HSE06 predicts that Zn2Sb2O7 [C2/c] has a theoretical least direct gap of 3.47 eV and a theoretical band gap with spin-orbit coupling of 3.40 eV.
LDA predicts that the Y3SiN2(10-11) surface [P63/mmc, no. 194] has a surface energy of 1.48 J/m².
r2SCAN predicts that the MnFe2Ge3(010) surface [Cmmm, no. 65] has a work function of 4.58 eV.
RPBE predicts that the Pt2Au(10-10) surface [P-3m1, no. 164] has a surface energy of 1.08 J/m².
r2SCAN+rVV10 gives BiSbTe [Pnma, no. 62] a density of 7.67 g/cm³, an energy above competing phases of 64 meV/atom, a cohesive energy of 2.70 eV/atom and a states at Fermi level of 0.02 per eV per atom.
r2SCAN gives the (10-1) surface of Bi6FeNb3O18 [P1] a surface energy of 0.80 J/m².
HSE06 gives Ba15CaCu8O24 [C2, no. 5] (remark: the magnetic order is undecided) a net magnetic moment of 0.00 μB per atom.
HSE06 predicts that LiB6C [Amm2, no. 38] has a theoretical band gap of 2.05 eV.
r2SCAN gives the FeCo3Ge(001) surface [Cmcm, no. 63] a surface energy of 2.02 J/m².
r2SCAN+U predicts that ScWO4 [P2/c] has a volume of 11.4 Å³ per atom.
r2SCAN gives Sc2NS [R-3m, no. 166] a shear modulus of 105 GPa and a Young's modulus of 255 GPa.
r2SCAN+rVV10 predicts that TlAgTe2 [P4/nmm, no. 129] has a volume of 29.4 Å³ per atom. Measurements on TlAgTe2 (I-4m2) find a volume of 29.23 Å³/atom (diffraction).
r2SCAN+rVV10 predicts that ThTcBr [R-3m, no. 166] has an exfoliation energy of 14.9 meV/Å² and an exfoliation energy without the dispersion term of 1.8 meV/Å².
the study of adsorption in HSE06+D4 (starting from r2SCAN's structures) gives the MgRuB(101) surface [Pnma, no. 62] an adsorption energy of H by HSE06+D4 of -0.861 eV.
r2SCAN predicts that AcIr3Ga2 [P6/mmm, no. 191] has a net magnetic moment of 0.00 μB per atom.
HSE06 gives Bi2HgSe4 [C2/m] a theoretical least direct gap of 1.23 eV and a theoretical band gap with spin-orbit coupling of 0.88 eV.
r2SCAN predicts that rocksalt scandium arsenide has an elongation of the equilibrium shape of 1, a flatness of the equilibrium shape of 1, a mean surface energy of the equilibrium shape of 0.744 J/m² and a formation energy of a 5 nm particle of -1.451 eV per atom.
r2SCAN gives a neutral O vacancy in CaIr2O6 [P-31m] (O-rich) a formation energy of 3.00 eV.
r2SCAN+rVV10 gives TiSi2O6 [C2/c, no. 15] a volume of 13.3 Å³ per atom.
r2SCAN gives CeGa2Al2 [I4/mmm, no. 139] a formation energy of -0.51 eV per atom.
r2SCAN gives V2CAs MAX phase a volume of 11.8 Å³ per atom.
HSE06 gives Ca3MgV12O32 [C2/m, no. 12] a density of 3.36 g/cm³ and an energy above competing phases of 29 meV/atom.
r2SCAN+rVV10 predicts that the (100) surface of β-GaO(OH) [Pmn21] has a semilocal ionisation energy of 7.50 eV and a semilocal electron affinity of 3.33 eV.
r2SCAN predicts that LiHgAsO4 [C2, no. 5] has a net magnetic moment of 0.00 μB per atom.